| formula | space group | system | functional | remark | result | observed |
|---|---|---|---|---|---|---|
| Ruddlesden-Popper Sr2TiO4 | - | Gd substitutional on Sr (Gd_Sr), 1 in 10 | HSE06 | - | computed widest gap near the Fermi level 3.297 eV; computed gap between filled and empty levels 0.000 eV | undoped Sr2TiO4 (K2MgF4-type layered perovskite, I4/mmm): band gap = 3.46 eV (powder, diffuse reflectance spectroscopy) |
| Mg-Rh-Cu compound Mg4Rh3Cu | I4/mmm | (100) slab, 10.9 Å film | HISS | - | computed band gap 0.0 eV | - |
| Pt5Al | C2/m | (100) surface, 17.2 Å film | PBEsol | - | work function 5.4 eV | - |
| Ti4NbN5 (titanium niobium nitride) | Fmmm | - | GFN1-xTB (tight binding) | - | volume 9 Å³ per atom | - |
| YScS3 (yttrium scandium sulfide) | Cmcm | - | PET-OMat-S (machine-learned potential) | - | formation energy -2.0 eV per atom | - |
| Ba3CaFe2O9 (barium calcium iron oxide) | P-3m1 | - | HISS | - | computed widest gap near the Fermi level 2.748 eV; computed gap between filled and empty levels 2.748 eV; largest spin moment on one atom 2.869 μB | - |
| Mn5Si (manganese silicide) | P-62m | - | r2SCAN | - | density of states within about 0.4 eV of the Fermi level 0.957 states/eV per atom | - |
| RbO3 (rubidium oxide) | P2_1/c | (010) slab, 11.3 Å film | PBEsol | - | ionization potential 4.0 eV | - |
| V4AgS8 (vanadium silver sulfide) | I-4m2 | (001) slab, 9.6 Å film | r2SCAN+D3(BJ) | - | work function 5.8 eV | - |
| eta2-AlCu | - | Hg substitutional on Al (Hg_Al) (next to 3 Al and 8 Cu), 20% Hg | PBEsol | - | density of states within about 0.4 eV of the Fermi level 0.239 states/eV per atom | - |
| Zr-Co-Al compound ZrCo2Al | Pm-3m | - | PBEsol+DMFT | - | largest lasting moment of a d shell in the paramagnet 0.365 μB; largest instantaneous moment of a d shell 1.437 μB; mass enhancement of the quasiparticles 1.586 | - |
| La4GaSb (lanthanum gallium antimonide) | C2/c | (100) slab, 12.3 Å film | r2SCAN | - | computed band gap 0.0 eV | - |
| KAg3ZrSe3S | R3m | - | HSE06 | - | energy of mixing from KAg3ZrSe4 and KAg3ZrS4 in the P-43m structure -2.828 meV/atom | - |
| TiRuO3 | R-3 | neutral B interstitial, 40-atom cell | r2SCAN | - | net spin moment of the cell 1 μB; largest spin moment on one atom 0.502 μB | - |
| Hf3Te2 (hafnium telluride) | I4/mmm | Re substitutional on Hf (Re_Hf) (10-fold site), 1 in 15 | r2SCAN | - | density of states within about 0.4 eV of the Fermi level 0.400 states/eV per atom | - |
| Ti-Ta-Ni-Pt compound TiTa5NiPt | Pmm2 | - | PBEsol | - | bulk modulus 221 GPa | - |
| AuI (gold iodide) | Cmme | - | r2SCAN+D3(BJ) | - | lattice constant a 5.812 Å; lattice constant b 6.229 Å; lattice constant c 7.202 Å | - |
| Sr2InReO6 (strontium indium rhenium oxide) | P2_1/c | - | MACE-MPA-0 (machine-learned potential) | - | shear modulus (Hill average) 54.09 GPa; Young's modulus (Hill average) 142.5 GPa; Poisson's ratio (Hill average) 0.317; longitudinal speed of sound in a polycrystal 5.396 km/s; transverse speed of sound in a polycrystal 2.791 km/s; elastic Debye temperature 388.9 K | - |
| Sc7Si2Te2 | Imm2 | In substituting for Si, 1 in 6 | OFR2 | - | density of states within about 0.4 eV of the Fermi level 0.976 states/eV per atom | - |
| Sc-Zr-Ru compound Sc5ZrRu6 | Immm | (001) slab, 13.5 Å film | HSE06 | doubtful: it includes the strain energy of another functional's geometry | surface energy 2.0 J/m² | - |
| AgInSe2 (silver indium selenide) | R-3m | Ta substitutional on Ag (Ta_Ag), 1 in 13 | r2SCAN | - | lattice constant a 3.990 Å; lattice constant c 19.79 Å; mean distance from the doped site to its 6 nearest neighbours 2.626 Å; change in volume per atom 0.786 % | - |
| HfNAt | Pmmn | sheet, 1 layer | r2SCAN+D3(BJ) | doubtful | hole mass (harmonic mean over directions) 0.250 m_e | - |
| LaZnSi | I41md | (110) surface, 4.5 Å film | HSE06 | - | density of states within about 0.2 eV of the Fermi level 0.482 states/eV per atom | - |
| GdSI | Pmmn | 2D sheet, 1 layer | HSE06+D3(BJ) | - | net magnetic moment 2.3 μB per atom | - |
| AuGaS2 (gold gallium sulfide) | R-3m | - | PBEsol | - | hole mass (harmonic mean over directions) 0.533 m_e; shear modulus (Hill average) 23.33 GPa; Young's modulus (Hill average) 63.81 GPa; elastic constant C11 99.88 GPa; elastic constant C12 39.79 GPa | - |
| Ru2Cl5Br | Amm2 | Se substituting for Cl (site 1 of 3), 1 in 20 | r2SCAN | doubtful: it includes the strain energy of another functional's geometry | substitution energy 0.9 eV | - |
| Pd-Ni compound Pd5Ni4 | Immm | - | r2SCAN | - | lattice constant a 2.714 Å; lattice constant b 8.087 Å; lattice constant c 10.87 Å; density 10.67 g/cm³; mean distance to the nearest neighbour 2.570 Å; shortest distance between two atoms 2.549 Å | - |
| CaLaCo4P4 (calcium lanthanum cobalt phosphide) | P4/mmm | (101) slab, 7.1 Å film | vdW-DF-C09 | - | work function 4.2 eV | - |
| CuCd2AlSe4 (copper cadmium aluminum selenide) | I-4 | - | HSE06 | - | formation energy -0.8 eV per atom | - |
| Ag2NiCr2Se6 (silver nickel chromium selenide) | C2/m | neutral antisite Ag on the Cr sublattice (Ag_Cr), 33-atom cell | PBEsol+DMFT | - | largest lasting moment of a d shell in the paramagnet 3.287 μB; largest instantaneous moment of a d shell 3.502 μB | - |
| Ba2Cd2Se3SO16 | P1 | - | HSE06 | - | computed band gap 5.2 eV | - |
| VB (vanadium boride) | Pnma | - | HSE06 | - | elastic Debye temperature 1067 K | - |